[GGA-PBEsol] Co5Pt4 (I4/mmm): atomic volume = 12.7 A^3/atom
[SG4] AlBi4InSe8 (P2/m): atomic volume = 25.5 A^3/atom
[GGA-PBEsol] Mo2Nb3Ta3W4 (I4/mmm): atomic volume = 16.4 A^3/atom
[r2SCAN meta-GGA] CoFeNi4Pt4 (P4mm): atomic volume = 12.8 A^3/atom
[PET-OMat-S (machine-learned potential)] AuCu2GeMg4 (C2/m): atomic volume = 16.9 A^3/atom
[CAM-B3LYP] Li2MgCoF6 (R3): atomic volume = 10.1 A^3/atom
[GGA-PBEsol] CdHg6SeTe2S4 (Cm): atomic volume = 28.1 A^3/atom
[r2SCAN meta-GGA] B4Mn (Pnnm): atomic volume = 7.2 A^3/atom [expt.: B4Mn (C2/m): volume 7.33 Å³/atom (diffraction)]
[HSE06 hybrid DFT] CrCuTe8Ti3 (R3m): atomic volume = 26.9 A^3/atom
[PET-OMat-S (machine-learned potential)] CrHf2In (P4/mmm): atomic volume = 19.3 A^3/atom
[SevenNet-l3i5 (machine-learned potential)] Ba2PdSe (R-3m): atomic volume = 38.2 A^3/atom
[r2SCAN meta-GGA] AlCo3 (Fm-3m): atomic volume = 11.3 A^3/atom
[HSE06 hybrid DFT] Cs4O6SSe (P3m1): atomic volume = 24.8 A^3/atom
[MACE-MPA-0 (machine-learned potential)] AlAu4Ga3Zr4 (P-43m): atomic volume = 21.0 A^3/atom
[r2SCAN meta-GGA] As5Ga4In6P3Sb2 (Cm): atomic volume = 26.6 A^3/atom
[GGA-PBEsol] Ti4AlSnC2 (P-6m2): atomic volume = 14.1 A^3/atom